[hybrid DFT (HSE06)] triclinic RuMo2S4 [#2], (010) slab, S-terminated, with MoS beneath, from the bulk band edges: electron affinity = 4.35 eV
[r2SCAN+rVV10] monoclinic ZrTaS4 [#12]: nearest neighbours (Ta–S) = 2.46 Å, nearest neighbours (Zr–S) = 2.55 Å
[r2SCAN+rVV10] FeGa2S4 [P-3m1]: volume = 19.9 Å³ per atom [measured: volume 19.91 Å³/atom (diffraction)]
[DFT (r2SCAN)] trigonal Ti6O [#163], dilute point defect Mg_Ti: heat of solution at saturation = 0.93 eV, change of volume = 2.3 Å³ per solute atom
[DFT (r2SCAN)] orthorhombic Y3Au [#62], (100) slab, Y-terminated, with Au beneath: work function = 3.20 eV
[DFT (r2SCAN)] Ru, interstitial oxygen (O_i) diffusion: migration barrier (along [0 0 1]) = 1.10 eV, upper bound on the migration barrier (in all three dimensions) = 1.42 eV
[r2SCAN with HSE06 band edges] orthorhombic CaY2S4 [#62], point defect Tb_Ca, in the growth that favours it most (remark: further charges may be stable): formation energy with Fermi level at valence band top (charge +1) = -2.44 eV, formation energy with Fermi level at valence band top (charge 0) = -0.01 eV
[r2SCAN+rVV10] orthorhombic SbAsSe3 [#62]: exfoliation energy = 22.9 meV/Å², exfoliation energy = 85 meV/atom, layer ionisation energy = 5.31 eV
[DFT (r2SCAN)] Ca3Sn2O7 [Cmc21], (010) surface, ending in 4 O over 3 O: surface energy = 1.27 J/m²
[DFT (r2SCAN)] A-La2O3, nearest-neighbor v_La–H_i pair: metastable transition level above valence band (-1/-2) = 0.27 eV, metastable transition level above valence band (-2/-3) = 4.25 eV, metastable transition level above valence band (-3/-4) = 2.47 eV
[r2SCAN with HSE06 band edges] tetragonal ordered Mg0.25Zn0.75S [#121], point defect H_i, in the growth that favours it most: formation energy with Fermi level at valence band top (charge +1) = 0.16 eV, formation energy with Fermi level at valence band top (charge 0) = 2.97 eV, formation energy with Fermi level at valence band top (charge -1) = 4.67 eV
[DFT (r2SCAN)] hexagonal Nb3Se4 [#176], dilute Mo impurity (remark: it replaces Nb; with a chemical potential of -0.83 eV for the replaced atom): heat of solution from its element = 0.09 eV
[r2SCAN+rVV10] Pd2PtSe6 [C2/m]: layer ionisation energy = 5.78 eV, layer electron affinity = 4.80 eV, layer thickness between outermost nuclei = 2.67 Å, layer strain when freed = -0.3 %, layer spacing in the crystal = 5.70 Å, shortest contact between layers = 3.71 Å
[hybrid DFT (HSE06)] monoclinic ordered Cd0.5Zn0.5Te0.75Se0.25 [#5], (101) slab, Cd2Zn2Te3Se-terminated, with Cd2Zn2Te3Se beneath, from the bulk band edges: ionization potential = 5.77 eV
[r2SCAN+rVV10] cubic Ba6Sn2NF [#225], (100) slab, Ba4NF-terminated, with BaSn2 beneath: work function = 2.65 eV
[r2SCAN with HSE06 band edges] monoclinic Ca2ScSbO6 [#14], point defect Si_Sb, in the growth that favours it most (remark: further charges may be stable): formation energy with Fermi level in mid gap = 1.49 eV
[DFT (r2SCAN)] rhombohedral MgTiN2 [#166], (10-110) slab, N-terminated, with MgTi beneath, from the bulk band edges: ionization potential = 4.34 eV
[r2SCAN+rVV10] Sr5In2P6 [Pbam], (010) surface, ending in half a plane of Sr over Sr and P, from the bulk band edges: ionization potential = 2.54 eV
[DFT (r2SCAN)] monoclinic Sc2Se3 [#12], (10-1) slab, Sc2Se3-terminated, with Sc2Se3 beneath: outer atoms move out from slab middle (Sc) = -0.16 Å
[hybrid DFT (HSE06)] GaN, nearest-neighbor Be_Ga–Be_Ga pair: net spin moment (charge -1) = 1 μB, net spin moment (charge -2) = 0 μB
[r2SCAN+U] Sr2CoWO6 [P-1], (1-10) surface, ending in half a plane of Co over SrO2: empty surface states below conduction bottom = 0.26 eV, tensile surface stress averaged over directions = -1.0 N/m
[DFT (r2SCAN)] triclinic La5Gd3O12 [#1], (001) slab, La3GdO6-terminated, with LaO2 and La2O beneath, from the bulk band edges: ionization potential = 4.54 eV
[DFT (r2SCAN)] InGaO2 [R-3m], (10-11) surface, ending in half a plane of In over O: surface energy = 1.22 J/m²
[DFT (r2SCAN)] trigonal RbScCr2O8 [#164], (10-12) slab, O-terminated, with O and CrO2 beneath: surface energy = 0.31 J/m²